First-principles data

LiH (Fm3̄m) by HSEsol -> calculated smallest direct band-gap energy E_g,dir 3.79 eV
diopside (CaMgSi2O6) (C2/c) by revPBE+D3 -> calculated smallest direct band-gap energy E_g,dir 5.31 eV
α-BeSO₄ by HSE -> calculated smallest direct band-gap energy E_g,dir 9.20 eV
Cs₃Bi₂I₆Cl₃ (P3̄m1), cell and ions relaxed in r2SCAN+rVV10 by G0W0@r²SCAN -> calculated smallest direct band-gap energy E_g,dir 3.55 eV; vs lab value: optical gap 2.07 eV
B1 CaTe, cell and ions relaxed in r2SCAN+rVV10 by mTASK -> calculated smallest direct band-gap energy E_g,dir 4.23 eV
In₆S₇ (P2₁/m), with r2SCAN cell and atomic positions by G0W0@r²SCAN -> calculated smallest direct band-gap energy E_g,dir 1.07 eV; vs lab value: band gap 0.64 eV (single crystal, electrical conductivity and Hall coefficient against temperature)
orthorhombic GeS, cell and ions relaxed in r2SCAN+rVV10 by HSE06 with spin-orbit coupling -> calculated smallest direct band-gap energy E_g,dir 1.69 eV; vs lab value: smallest direct gap 1.59 eV (single crystal, 295 K, photoreflectance)
Cs₂Cd₃Te₄ (Ibam), cell and ions relaxed in r2SCAN+rVV10 by DD-RSH-CAM with spin-orbit coupling -> calculated smallest direct band-gap energy E_g,dir 2.80 eV; vs lab value: band gap 2.45 eV (single crystal, direct, undoped)
Tl2CdSnSe4 (I-42m) by HSE06, corrected for spin-orbit coupling -> calculated smallest direct band-gap energy E_g,dir 1.07 eV; vs lab value: band gap 1.39 eV (optical)
cadmium thiogallate (CdGa₂S₄), with r2SCAN cell and atomic positions by B3LYP -> calculated smallest direct band-gap energy E_g,dir 3.56 eV; vs lab value: smallest direct gap 3.25 eV (thiogallate, 300 K, forbidden transition, optical)
BaPd(IO₃)₄ (P1) by HSE06+D3 -> calculated smallest direct band-gap energy E_g,dir 4.02 eV; vs lab value: band gap 1.97 eV (UV-vis diffuse reflectance)
pyrite-type RuS₂ (Pa3̄), with r2SCAN cell and atomic positions by DD-RSH-CAM with spin-orbit coupling -> calculated smallest direct band-gap energy E_g,dir 1.91 eV; vs lab value: smallest direct gap 1.85 eV
Ba₃ThSe₇ (Imm2), cell and ions relaxed in r2SCAN+rVV10 by B3LYP -> calculated smallest direct band-gap energy E_g,dir 2.18 eV
LiI (Fm3̄m) by HSE06, corrected for spin-orbit coupling -> calculated smallest direct band-gap energy E_g,dir 4.93 eV; vs lab value: band gap 6.4 eV
orthorhombic perovskite NdScO₃, with r2SCAN cell and atomic positions by DD-r²SCANH (remark: 4f levels left out) -> calculated smallest direct band-gap energy E_g,dir 7.02 eV; vs lab value: NdScO3 (Pnma): band gap 5.52 eV (film, ellipsometry)
MgAl2O4 spinel (Fd-3m) by vdW-DF3-opt2 -> calculated smallest direct band-gap energy E_g,dir 5.31 eV
TlSe-type TlS, cell and ions relaxed in r2SCAN+rVV10 by G0W0@PBE -> calculated smallest direct band-gap energy E_g,dir 1.61 eV; vs lab value: TlS (TlS II, α-NaFeO2 type, R-3m): optical gap 1.0 eV (298 K, metastable high-pressure phase, measured at ambient pressure; approximate, ±0.1 eV, optical absorption)
CsLiSO₄ (Pnma) by HSE06+D3 -> calculated smallest direct band-gap energy E_g,dir 7.30 eV
K₂ZnSn₂Se₆ (P4/ncc) by LDA -> calculated smallest direct band-gap energy E_g,dir 1.43 eV
Aurivillius-phase SrBi₂Nb₂O₉ (Cmc2₁) by HSE -> calculated smallest direct band-gap energy E_g,dir 3.81 eV; vs lab value: band gap 3.43 eV (orthorhombic)
chalcocyanite (CuSO₄) by r²SCAN+D4 -> calculated smallest direct band-gap energy E_g,dir 1.27 eV
alpha-Bi₂O₂(SeO₃) (Aem2) by PBE+D3 -> calculated smallest direct band-gap energy E_g,dir 2.94 eV
Ba₂B₁₀O₁₇ (P1̄), with r2SCAN cell and atomic positions by GLLB-SC -> calculated smallest direct band-gap energy E_g,dir 10.11 eV
CuFeSe₂ (P4̄2m), with r2SCAN cell and atomic positions by LAK -> calculated smallest direct band-gap energy E_g,dir 0.96 eV